Computed values

(010) Zn₂SnSiN₄ surface in Pc
functional: r2SCAN
ionization potential: 5.10 eV

Ga₄GeSb₂Se in I4̄
functional: r²SCAN+rVV10
E_form: -0.25 eV per atom

(201) Sc₂Co₅GaB₂ surface in P4/mbm
functional: r2SCAN
surface energy σ: 2.54 J m⁻²

ZrTi₂C₂ in R3̄m, dilute-limit Fe incorporation
functional: r2SCAN
Fe solution energy E_sol: 0.87 eV
enthalpy of solution of Fe at saturation: 1.27 eV
Fe impurity relaxation volume Ω_rel: 4.5 Å3

HfTiN₂ in C2/m
functional: r2SCAN
shear modulus: 170 GPa
Young's modulus (Y): 421 GPa

SrTa₂Ir₂ in I4/mmm
functional: r2SCAN
shear modulus: 61 GPa
Young's modulus (Y): 159 GPa

wurtzite BP in P63mc
functional: evGW0 from r²SCAN
smallest direct gap from eigenvalue self-consistent GW0: 3.89 eV
expt.: BP (F-43m): smallest direct gap = 4.25 eV (film, photo- and electroreflectance)

ZrBi in P6₃/mmc
functional: r2SCAN
density: 9.30 g/cc
energy relative to competing phases: 85 meV atom⁻¹
cohesive energy: 4.38 eV per atom
total density of states (TDOS) at E_F: 0.49 per eV per atom

SrAl₂Te₄ in I422
functional: r²SCAN+rVV10
compression modulus: 29 GPa

CaMgGa₃ in I4̄m2, non-spin-polarized
functional: r²SCAN+rVV10
atomic volume: 20.4 Å3/atom

MnP-type IrSi in Pnma, (001) surface
functional: r2SCAN
work function φ: 4.83 eV
expt.: IrSi (Pnma): work function = 5.08 eV (photoemission in UHV)

ScMg₂Ag in F4̄3m
functional: r2SCAN
E_form: -0.14 eV per atom

Ca3Mg2Fe(CO3)6 in P-1, (110) surface
functional: r²SCAN+U
ΔE_ads(H₂O) at a metal/metalloid cation site: -0.94 eV
ΔE_ads(NH₃) at a metal/metalloid cation site: -0.98 eV
ΔΔE_ads(H₂O − NH₃) at a metal/metalloid ion site: 0.03 eV

Cu₂MgSiSe₄ in Pmn2₁
functional: DD-RSH-CAM with spin-orbit coupling
computed energy by which the lowest direct gap exceeds the band gap with the DD-RSH-CAM functional: 0.00 eV

Zr4AgN2 in Cmcm
functional: HSE06
computed E_gap: 0.00 eV

Sc₄ZrO in C2/c
functional: r2SCAN
magnetic moment per atom: 0.00 Bohr magnetons per atom

Sr₄BiO₇ in P2₁
functional: r²SCAN+rVV10
density: 5.83 g/cc
cohesive energy: 4.93 eV per atom

Pd₄Ag in R3̄m
functional: r2SCAN
compression modulus: 165 GPa

Zr₂PbC MAX phase
functional: r²SCAN+rVV10
density: 9.02 g/cc
cohesive energy: 6.51 eV per atom
total density of states (TDOS) at E_F: 0.407 per eV per atom
expt.: density = 9.2 g/cm³ (M2AX (211 MAX phase), theoretical density from lattice parameters)

TaSe3 in P21/m, (20-1) surface
functional: r²SCAN+D4
work function φ: 5.40 eV

HgCd3S4 in I-42m
functional: r²SCAN+rVV10
hydrogenic donor binding energy: 14.0 meV
donor Bohr radius: 45.8 Å
static permittivity ε_s in the screened Coulomb potential of a point charge: 11.2

ScHf3S6 in C2/m, (131) surface
functional: PBEsol
work function φ: 3.96 eV

CuCd2InSe4 in I-42m
functional: r²SCAN+rVV10
density: 5.69 g/cc
energy relative to competing phases: 8 meV atom⁻¹
cohesive energy: 3.14 eV per atom

AuSc7B24O48 in C2
functional: r2SCAN
atomic volume: 11.2 Å3/atom

BiIn₃Te₄ in I4/mmm, Ni at an interstitial site
functional: r²SCAN+rVV10
V(host + one Ni atom) − V(host): 13.8 Å3
change in total magnetization of the cell upon insertion of one Ni atom: 0.00 Bohr magnetons

(112̄2) Er₅Si₃ surface in P6₃/mcm
functional: r2SCAN
surface energy σ: 1.34 J m⁻²

(130) Sr₂La₂O₅ surface in Cmcm, on: anion
functional: r2SCAN
adsorption energy of atomic hydrogen on a surface anion: 0.27 eV

Sr₆HfO₈ in Fm3̄m
functional: r²SCAN0
atomic volume: 17.1 Å3/atom

Ta₂VSe₂S₄ in Cm
functional: r²SCAN+rVV10
atomic volume: 20.2 Å3/atom

SiB₃ in Imma
functional: HSE06
E_form: -0.04 eV per atom

NbNiB₃ in Cmcm
functional: r2SCAN
remark: the magnetic order is undecided
magnetic moment per atom: 0.04 Bohr magnetons per atom

Zr3C2Sb in P63/mmc
functional: r2SCAN
compression modulus: 162 GPa